Computed values

With PBE, we obtain for BiPd (P2_1/c) a volume of 21.9 Å³/atom. In experiments on BiPd (P63/mmc), the volume is 22.04 Å³/atom (diffraction).

Calculations on CuI (P4/nmm) with optB88-vdW yield a volume of 27.1 Å³/atom. Experimentally, CuI (F-43m) has a volume of 29.08 Å³/atom (diffraction).

With PBEsol, we obtain for LiGaS2 (P2_1) (under uniaxial strain of +1.2% in the [100] direction) a volume of 20.4 Å³/atom. In the lab, unstrained LiGaS2 (Pna21) shows a volume of 19.90 Å³/atom (diffraction).

Calculations on h-BN ((0001) in-plane biaxial strain of +1.5%) with r²SCAN+rVV10 yield a volume of 9.1 Å³/atom. Experimentally, unstrained BN (P63/mmc) has a volume of 9.04 Å³/atom (diffraction).

Calculations on SrPrMn2O6 (Pmn2_1) with PBE+U yield a volume of 11.9 Å³/atom.

Calculations on ordered Cs0.5Na0.5F (R-3m) ((0001) in-plane biaxial strain of +1%) with PET-OMAD-S+D3(BJ) (machine-learned potential) yield a volume of 18.1 Å³/atom.

With MACE-MPA-0+D3(BJ) (machine-learned potential), we obtain for ZrNI (R-3m) (-0.5% biaxial strain in the (0001) plane) a volume of 20.7 Å³/atom.

Calculations on Pt3NiGeSi3 (Pm) with MACE-MPA-0 (machine-learned potential) yield a volume of 14.8 Å³/atom.

With WC, we obtain for ordered HgTe0.5S0.5 (P4/mmm) (at 1 GPa) a volume of 24.0 Å³/atom.

With r²SCAN+rVV10, we obtain for ScBN2 (R3m) a volume of 10.0 Å³/atom.

With SevenNet-l3i5 (machine-learned potential), we obtain for LaNiAl2 (Cmmm) ((001) in-plane biaxial strain of -0.75%) a volume of 20.2 Å³/atom.

Calculations on GeS (Fm-3m) with rVV10 yield a volume of 20.9 Å³/atom. As measured, GeS (Pnma) has a volume of 20.48 Å³/atom (diffraction).

Calculations on InGaAlP3 (P3m1) with BLYP yield a volume of 24.2 Å³/atom.

With PBEsol, we obtain for CdHg3Se2Te2 (Pm) (-1.2% biaxial strain in the (001) plane) a volume of 31.2 Å³/atom.

Calculations on ordered W0.5Mo0.5 (Cmmm) with rev-vdW-DF2 yield a volume of 15.8 Å³/atom.

With r2SCAN, we obtain for PdSe (P6_3/mmc) a volume of 18.4 Å³/atom. Experimentally, PdSe (P42/mbc) has a volume of 19.50 Å³/atom (153 K, diffraction).

Calculations on B2AsSb (P3m1) (-2.4% biaxial strain in the (0001) plane) with PET-OMAD-S (machine-learned potential) yield a volume of 15.1 Å³/atom.

With PET-OMat-S (machine-learned potential), we obtain for Pb2CGe (P-4m2) a volume of 26.1 Å³/atom.

With rigid-ion Morse (force field), we obtain for ordered Sn0.25Ge0.75O2 (Immm) (under uniaxial strain of -0.8% in the [010] direction) a volume of 10.0 Å³/atom.

With Stillinger-Weber (force field), we obtain for Cd3Hg3S5Te (P3m1) a volume of 26.3 Å³/atom.

With PBEsol, we obtain for NaCl-type VH a volume of 7.4 Å³/atom.

With MACE-MPA-0 (machine-learned potential), we obtain for cubic Mn3Ga (Fm-3m) a volume of 12.4 Å³/atom.

Calculations on Ta2Mo2S7Se (P3m1) (-0.75% biaxial strain in the (0001) plane) with PBE+D3(BJ) yield a volume of 18.1 Å³/atom.

With PBE, we obtain for ordered PtRuGe0.5Si1.5 (Pm) ((001) in-plane biaxial strain of -3%) a volume of 14.3 Å³/atom.